Ge1 N1 (space group P6$_{3}$/mmc) by r2SCAN+rVV10 → volume 13 Å³/atom
Be1 N6 Re3 (space group Cmc2$_{1}$) by r²SCAN → volume 10 Å³/atom
Al6 O13 Sr4 (space group I$\bar{4}$3m) by r2SCAN+rVV10 → volume 16 Å³/atom
Au1 O2 Y1 (space group R$\bar{3}$m) by HSE → volume 16 Å³/atom
C2 N4 Th1 (space group R$\bar{3}$) by r²SCAN → volume 21 Å³/atom
α-K$_{3}$NiO$_{2}$ by r²SCAN → volume 21 Å³/atom; vs experiment: volume 21.34 Å³/atom (diffraction)
Li2 S2 Se2 Si1 Zn1 (space group Pmn2$_{1}$) by r²SCAN → volume 21 Å³/atom
Mo4 Re2 Se8 Sr1 (space group P$\bar{1}$) by r²SCAN → volume 22 Å³/atom
BeSnAs2 (space group P-4m2) by r²SCAN → volume 22 Å³/atom
K1 Se32 Sn30 Tc1 (space group P1) by r2SCAN+rVV10 → volume 27 Å³/atom
Al2 Zn3 Zr1 (space group P4/mmm) by LDA → volume 15 Å³/atom
Hf5 La1 N24 Sc18 (space group P$\bar{3}$m1) by r²SCAN → volume 12 Å³/atom
La4Au3Ge (space group Pmm2) by r²SCAN → volume 28 Å³/atom
Cu6 F42 Mn1 Sb6 Si1 (space group R$\bar{3}$) by r²SCAN → volume 14 Å³/atom
Ba1 K1 O6 Pd1 Ta1 (space group R3m) by r2SCAN+rVV10 → volume 13 Å³/atom
VO (space group Cmcm) by r2SCAN+U → volume 10 Å³/atom; vs experiment: VO (Fm-3m): volume 8.57 Å³/atom (diffraction)
half-Heusler TiIrSb (space group F$\bar{4}$3m) by r²SCAN → volume 19 Å³/atom
Ag1 La1 O7 Ta2 (space group P4$_{1}$22) by r²SCAN → volume 13 Å³/atom
I1 Pb1 Sb1 Se1 Te1 (space group R$\bar{3}$m) by r2SCAN+rVV10 → volume 34 Å³/atom
Mg9Sb2PN3 (space group P4/mmm) by r²SCAN → volume 16 Å³/atom
WBO4 (space group I41/amd) by r2SCAN+U → volume 9 Å³/atom
Cu2 Pr4 Te3 (space group C2/m) by r²SCAN → volume 29 Å³/atom
Be3 Nb1 Rh4 (space group P4/mmm) by r²SCAN → volume 12 Å³/atom
In9 La11 Rh4 (space group Cmmm) by r²SCAN → volume 28 Å³/atom
I9 Ir1 Rb3 Rh1 (space group P$\bar{6}$m2) by vdW-DF-cx → volume 38 Å³/atom
C4 Pb1 Ti5 (space group P6$_{3}$/mmc) by r²SCAN → volume 12 Å³/atom
In2 S3 (space group Cc) by HSE06+D3 → volume 25 Å³/atom; vs experiment: In2 S3 (R-3c): volume 21.83 Å³/atom (diffraction)
Bi12TeO20 (space group I23) by GGA-PBEsol → volume 16 Å³/atom
Al1 Cu1 Mg2 Se4 (space group Pmn2$_{1}$) by r2SCAN+rVV10 → volume 24 Å³/atom
Mg4Zn4As2Te3Se2 (space group R3m) by r2SCAN+rVV10 → volume 23 Å³/atom
Hf2 O5 Sn1 (space group Pca2$_{1}$) by r²SCAN → volume 13 Å³/atom
Hg1 O1 Ti2 (space group P$\bar{3}$m1) by r²SCAN → volume 14 Å³/atom